Benchmark for NaBS2 (R-3c)

Lattice constant c: calculated: r2SCAN 7.47 Å; HSE06 7.575 Å | expt.: 7.512 Å (diffraction)
Lattice constant a: calculated: HSE06 15.17 Å; r2SCAN 15.1 Å | expt.: 15.118 Å (diffraction)
Volume: calculated: r2SCAN 20.47 Å³/atom; r2SCAN+rVV10 19.88 Å³/atom | expt.: 20.65 Å³/atom (diffraction)